PBEsol run on Sc3HfCd4 (P4/mmm) finished: average volume per atom = 21 Å3/atom
r2SCAN run on NbW4CrN6 (P-6m2), spins alternating (0001) planes finished: average volume per atom = 10 Å3/atom
SevenNet-l3i5 (machine-learned potential) run on Mn3Fe2Ni2 (R3m) finished: average volume per atom = 11 Å3/atom
r2SCAN run on SrPb5Se6 (C2/m) finished: average volume per atom = 30 Å3/atom
PBEsol run on MnPdTe (R3m) finished: average volume per atom = 20 Å3/atom
rVV10 run on C5H5N3S (P-1) finished: average volume per atom = 10 Å3/atom
PBEsol run on Mg2Fe3Ga (R-3m) finished: average volume per atom = 14 Å3/atom
PET-OMat-S (machine-learned potential) run on Y2NiAl4Ge2 (I4/mmm) finished: average volume per atom = 19 Å3/atom
PET-OMat-S (machine-learned potential) run on Pb2Mg2SSe3 (P4mm) finished: average volume per atom = 25 Å3/atom
r2SCAN run on Mg2ZnCdO4 (C2/m) finished: average volume per atom = 10 Å3/atom
PBEsol run on Sc5Co (C2/m), +0.5% biaxial strain in the (001) plane finished: average volume per atom = 21 Å3/atom
PBEsol run on ordered Sn0.875Si0.125 (Cm) finished: average volume per atom = 33 Å3/atom
r2SCAN run on Mn2Ag2AsS6 (C2/m), C2/m order with 56% unlike pairs (remark: doubtful) finished: average volume per atom = 20 Å3/atom
PBEsol run on Pb5SnS6 (P2/m), at 4.5 GPa finished: average volume per atom = 24 Å3/atom
r2SCAN+rVV10 run on SnSi6C3 (R3m) finished: average volume per atom = 15 Å3/atom
r2SCAN run on Sr4SnGeO8 (Cmmm) finished: average volume per atom = 14 Å3/atom
PBEsol run on LaRhPdSbAs (P4/nmm), -3% biaxial strain in the (001) plane finished: average volume per atom = 20 Å3/atom
MACE-MPA-0 (machine-learned potential) run on Au2Al (P63/mmc) finished: average volume per atom = 17 Å3/atom
PET-MAD-S 1.6+D3(BJ) (machine-learned potential) run on La6UO12 (R-3), +1% biaxial strain in the (0001) plane finished: average volume per atom = 17 Å3/atom [expt.: unstrained La6UO12 (R-3): volume 16.62 Å³/atom (diffraction)]
rVV10 run on Si2H6Zn (P21/c) finished: average volume per atom = 13 Å3/atom
optB86b-vdW run on KNaAl2Ge2 (P4mm), at 8 GPa finished: average volume per atom = 20 Å3/atom
PET-OMat-S (machine-learned potential) run on Ca2MnO3 (Immm), +3.6% uniaxial strain along [010] finished: average volume per atom = 13 Å3/atom
optB88-vdW run on KBaHgBi (F-43m) finished: average volume per atom = 38 Å3/atom
r2SCAN run on 21H-SiC (P3m1), +1.5% biaxial strain in the (0001) plane finished: average volume per atom = 11 Å3/atom [expt.: unstrained SiC (R3m): volume 10.35 Å³/atom (diffraction)]
HSE06 run on Ge (P43212), -0.5% biaxial strain in the (001) plane finished: average volume per atom = 21 Å3/atom [expt.: unstrained Ge (P43212): volume 20.45 Å³/atom (diffraction)]
r2SCAN+D3(BJ) run on α-N (Pa-3), at 8 GPa finished: average volume per atom = 13 Å3/atom
r2SCAN run on H8N2ClF (F-43m), at 7.5 GPa finished: average volume per atom = 7 Å3/atom
PET-MAD-S 1.6+D3(BJ) (machine-learned potential) run on LiGaS2 (I-42d) finished: average volume per atom = 20 Å3/atom [expt.: LiGaS2 (Pna21): volume 20.01 Å³/atom (diffraction)]
PBEsol run on Sr2Ti2Sb2OF2 (I4/mmm), +2% biaxial strain in the (001) plane finished: average volume per atom = 19 Å3/atom
HSE06 run on cubic K2TeBr6 (Fm-3m), -2% uniaxial strain along [001] finished: average volume per atom = 36 Å3/atom [expt.: unstrained K2TeBr6 (Fm-3m): volume 34.47 Å³/atom (diffraction)]
r2SCAN run on CrNi (Pm-3m) finished: average volume per atom = 12 Å3/atom
PBEsol run on Mg2Si2SbPAs2 (C2) finished: average volume per atom = 24 Å3/atom